Simulation summary

formula	symmetry	theory	result	observed
ZnSiS$_3$	#2	DFT-HSE06	computed direct band gap 3.98 eV; mass per unit volume 2.69 g/cc	-
beryllium nitride (Be$_3$N$_2$)	#194	DFT-HSE06	computed direct band gap 6.16 eV	Be3N2 (Ia-3): band gap = 3.8 eV (film, ellipsometry)
TaHfBa$_2$KO$_7$	#123	DFT-HSE06	computed direct band gap 2.33 eV	-
CdY$_2$Se$_4$	#62	DFT-HSE06	computed direct band gap 2.72 eV; computed E$_g$^SOC 2.58 eV	-